Calculated properties

Calculations on Au (space group P-3m1) with r2SCAN+rVV10 yield an average volume per atom of 18.6 Å³/atom. When Au (Fm-3m) is measured, the volume is 16.96 Å³/atom (diffraction).
With DFT (PBEsol), we obtain for Ga2Ge2O7 (space group C2/m) a compression modulus of 156 GPa.
Calculations on Ba6Ag5Te9 (space group Cm) with DFT (r2SCAN) yield a net magnetization of 0.00 μ_B/atom.
Calculations on Pd4B (space group C2/c) with DFT (r2SCAN) yield a crystal density of 10.66 g/cm^3, an E_hull (compound itself excluded from the hull) of -4 meV/atom, an energy of cohesion of 4.76 eV atom⁻¹ and a density of states at the Fermi level of 0.28 per eV per atom.
With DFT (r2SCAN), we obtain for Ba7Ca8AgO16 (space group Pm) a shear elastic modulus of 36 GPa and an E-modulus of 94 GPa.
Calculations on Ni12Ge3Te2 (space group I-4m2) with r2SCAN+rVV10 yield a calculated VBM–CBM gap of 0.00 eV.
With DFT (r2SCAN), we obtain for Y3CuSiSe7 (space group P6_3) an average volume per atom of 23.1 Å³/atom.
Calculations on ZnTa2O6 (space group Pbcn) with DFT (r2SCAN) yield a compression modulus of 166 GPa.
With hybrid DFT (HSE06), we obtain for K40Cu7GaO16Se8 (space group Imm2) an average volume per atom of 27.6 Å³/atom.
With r2SCAN+rVV10, we obtain for Li4C3 (space group C2/m) an average volume per atom of 9.7 Å³/atom.
Calculations on Mo2GaC MAX phase (space group P6_3/mmc) with DFT (r2SCAN) yield a compression modulus of 204 GPa.
With r2SCAN+rVV10, we obtain for the (100) tetragonal As2O5 surface an ionization energy of 9.36 eV.
With DFT (r2SCAN), we obtain for cubic Laves phase YCo2 an E_f of -0.08 eV atom⁻¹.
With r2SCAN+rVV10, we obtain for the (0001) Zr6SiBr12 surface (space group R-3) an E_surf of 0.28 J/m².
Calculations on Sc2In2Hf2N3 (space group P-3m1) with DFT (r2SCAN) yield a crystal density of 8.73 g/cm^3, an E_hull (compound itself excluded from the hull) of 114 meV/atom, an energy of cohesion of 5.86 eV atom⁻¹ and a density of states at the Fermi level of 0.56 per eV per atom.
Calculations on the (0001) surface of AlB2 (space group P6/mmm) with DFT (PBEsol) yield an E_vac − EF of 4.77 eV.
With DFT (r2SCAN), we obtain for AgBi16Zr15O56 (space group P1) an E_f of -2.46 eV atom⁻¹.
Calculations on CsNb4O10 (space group C2/m) with DFT (r2SCAN) yield a shear elastic modulus of 28 GPa and an E-modulus of 71 GPa.
With hybrid DFT (HSE06), we obtain for ZnGaPS (space group Pmn21) a net magnetization of 0.00 μ_B/atom.
Calculations on SrB5C2N2H3 (space group P1) with hybrid DFT (HSE06) yield an E_f of -0.61 eV atom⁻¹.
Calculations on MgPdCd2 (space group I4/mmm) with DFT (r2SCAN) yield an average volume per atom of 18.0 Å³/atom.
With DFT (r2SCAN), we obtain for Ta3Co2Au2 (space group I4/mmm) an E_f of -0.12 eV atom⁻¹.
With r2SCAN+rVV10, we obtain for the (110) NaLiSb2Se4 surface (space group Imma) an ionization energy of 4.67 eV.
Calculations on Cs2KLuH6 (space group Fm-3m) with DFT (r2SCAN) yield a calculated minimum direct energy gap of 3.42 eV.
Calculations on the (105) surface of NdOsGeSi2 (space group I4mm) with DFT (r2SCAN) yield an E_surf of 1.48 J/m².
Calculations on Cs24O7Te4 (space group Pm) with r2SCAN+rVV10 yield an E_f of -1.15 eV atom⁻¹.
Calculations on NiPd5 (space group P4/mmm) with DFT (r2SCAN) yield a crystal density of 11.44 g/cm^3, an E_hull (compound itself excluded from the hull) of 1 meV/atom, an energy of cohesion of 4.21 eV atom⁻¹ and a density of states at the Fermi level of 0.97 per eV per atom.
With DFT (r2SCAN), we obtain for HoPt (space group Cmcm) a shear elastic modulus of 36 GPa and an E-modulus of 97 GPa.
With HSE06+D3, we obtain for KH11C6O2 (space group P-1) an average volume per atom of 9.6 Å³/atom.
Calculations on Mg3In2AlP3Se3 (space group Pmn21) with r2SCAN+rVV10 yield a crystal density of 3.67 g/cm^3, an E_hull (compound itself excluded from the hull) of 68 meV/atom and an energy of cohesion of 3.68 eV atom⁻¹.
Calculations on CuIn2SbF14 (space group P-1) with HSE06+D3 yield a calculated VBM–CBM gap of 2.84 eV.
With DFT (r2SCAN), we obtain for LiNdTi2O6 (space group Pmc21) an average volume per atom of 11.2 Å³/atom.